We ran HSE06+D3(BJ) on triclinic SbBr₃ (P1̄) (under 4 GPa) and found that its calculated direct band gap is 2.589 eV.
When ScBiO3 (R-3) (at 2 GPa) is calculated with r2SCANh, the calculated direct band gap is 3.398 eV.
We ran r2SCAN on rocksalt PbTe (+0.75% [110] uniaxial strain) and found that its calculated direct band gap is 1.086 eV. Experiment gives unstrained PbTe (rocksalt, Fm-3m) a smallest direct gap of 0.32 eV (300 K, direct).
We ran HSE06 on monoclinic Rb₂AuCuS₂ (C2/m) and found that its calculated direct band gap is 2.484 eV.
We ran HSE06 on trigonal LaCuS₂ (P3m1) ([0001]–[11̄00] shear strain: +2.25%) and found that its calculated direct band gap is 2.996 eV, its E_strained − E_unstrained is 0.708 meV per atom and its shear stress component is 0.440 GPa.
We ran HSE12 on trigonal Zn₃Cd₃SeTe₅ (P3m1) and found that its calculated direct band gap is 1.439 eV.
We ran SCAN+rVV10 on rhombohedral ScZn₃InO₆ (R3m) (under 8 GPa) and found that its calculated direct band gap is 1.850 eV.
When monoclinic In₂SnSe₄ (C2/m) is calculated with HSE06, the calculated direct band gap is 1.025 eV.
When trigonal WSTe (P3̄m1) is calculated with B1WC, the calculated direct band gap is 2.226 eV.
We ran HSE06 on Pb3SnSTe3 (R3m) (+2% uniaxial strain along [0001]) and found that its calculated direct band gap is 0.978 eV, its E_strained − E_unstrained is 1.106 meV per atom and its uniaxial tensile stress (negative in compression) is 0.515 GPa.
We ran DD-RSH-CAM on orthorhombic tridymite (SiO₂) (C222₁) ((001) plane strained biaxially by -1%) and found that its calculated direct band gap is 11.04 eV. Experimentally, unstrained SiO2 (P42/mnm) has an optical gap of 8.75 eV (single crystal, 290 K, optical absorption threshold).
When rhombohedral Ca₃Zn₃BiAs₂H₃ (R3) (at the lattice parameters of Ca₃Zn₃BiSb₂H₃) is calculated with r2SCAN, the calculated direct band gap is 1.185 eV.
We ran GW (G₀W₀@r2SCAN) on orthorhombic SnGe₄Si (Imm2) and found that its calculated direct band gap is 0.676 eV.
When cubic Ba₂SrSeO₆ (Fm3̄m) (at the lattice parameters of Ba₂CaSeO₆) is calculated with evGW0@PBEsol, the calculated direct band gap is 5.769 eV.
When cubic Rb₂CaMgF₆ (Fm3̄m) (under 1.5 GPa) is calculated with HISS, the calculated direct band gap is 10.52 eV.
We ran MS2 on hexagonal BaHOBr (P6₃mc) (at the lattice parameters of SrHOBr) and found that its calculated direct band gap is 5.338 eV.
We ran DD-PBE0 on cubic Ba₂TiSnO₆ (Fm3̄m) and found that its calculated direct band gap is 5.012 eV.
When Zn3Se2Te (P3m1) is calculated with rVV10, the calculated direct band gap is 0.334 eV.
We ran r2SCAN on rhombohedral AuIrS₂ (R3̄m) (at the lattice parameters of AgIrS₂) and found that its calculated direct band gap is 1.528 eV.
We ran MS2 on rhombohedral CaMgSe₂ (R3m) and found that its calculated direct band gap is 3.054 eV.
We ran DD-r2SCANH on orthorhombic Al₄As₃Sb (Pmm2) and found that its calculated direct band gap is 1.648 eV.
We ran HSEsol on 2H-MoTe2 (P63/mmc) (+1.5% shear strain between [1-100] and [0001]) and found that its calculated direct band gap is 1.406 eV. As measured, unstrained MoTe2 (P63/mmc) has a smallest direct gap of 1.03 eV (room-temperature photoluminescence).
We ran HSE06+D3 on PbCdBr2I2 (C2/m) (+1.12% shear strain between [010] and [001]) and found that its calculated direct band gap is 3.742 eV, its E_strained − E_unstrained is 0.165 meV per atom and its shear stress component is 0.122 GPa.
We ran r2SCAN on cubic ScInF₆ (Fm3̄m) and found that its calculated direct band gap is 6.893 eV.